Calculated properties

the (101) MnTa₄ surface [I4/m, tetragonal] (8.6 Å thick film) was studied in MGGAC, where its average DOS within approximately ±0.2 eV of the Fermi level equals 0.866 states/eV per atom.
The (001) surface of BaAsF [Cmcm] (6.5 Å film) was studied in HSE06, where its computed E_gap equals 0.44 eV.
SnY₄SiS₂ [I4̄m2, tetragonal] was studied in HISS, where its computed E_gap equals 0.00 eV.
Within BEEF-vdW, Cu₂Ni₃Ru [P3m1, trigonal] is found to have a net magnetic moment μ of 0.22 μB per atom.
Within PBEsol, Gd substituting for Ti in beta-Ti3Au [Pm-3n] (1 in 24) is found to have an average DOS within approximately ±0.4 eV of the Fermi level of 1.139 states/eV per atom, a spin polarization near the Fermi level of -0.91 %, a total spin magnetic moment of the cell of 7.218 μB and a largest local magnetic moment (spin contribution) of 6.844 μB.
Within HISS, the (110) BiNa₂Rb surface [Fm3̄m, cubic] (14.1 Å thick film) is found to have a CBM depth below vacuum of 2.77 eV.
Within HSE06, Mg₅CaAs₄ [P3̄m1, trigonal] is found to have a length of lattice vector a of 4.311 Å, a lattice constant c of 13.84 Å, a ρ_calc of 3.440 g/cm³, a mean nearest-neighbour distance of 2.700 Å and a shortest interatomic distance d_min of 2.624 Å.
Mo₂Y₂O₇ [I4₁/amd, tetragonal] was studied in HSE06 (remark: doubtful: the cells may be in different spin or electronic states, so their differences needn't come from the stated change), where its average DOS within approximately ±0.4 eV of the Fermi level equals 0.136 states/eV per atom and its spin polarization near the Fermi level equals 100 %.
the (110) ZnIr₃Ru₂ surface [P4/mmm, tetragonal] (5.7 Å thick film) was studied in PBEsol, where its computed E_gap equals 0.00 eV.
Within r²SCAN, RhRu₅Ta₂ [Amm2, orthorhombic] is found to have a V/N of 14.5 Å³/atom.
Ag substituting for Ga in hexagonal GaTe [P63/mmc] (1 in 16) was studied in HSE06+D3(BJ), where its computed widest DOS gap near the Fermi level EF equals 0.292 eV and its computed HOMO-LUMO gap equals 0.292 eV. Measurements on GaTe (P63/mmc) find a smallest direct gap of 1.45 eV (film, optical transmission).
Within r2SCAN+SOC, MoW₂Ta₃ [Cmmm, orthorhombic] is found to have an average DOS within approximately ±0.4 eV of the Fermi level of 0.737 states/eV per atom.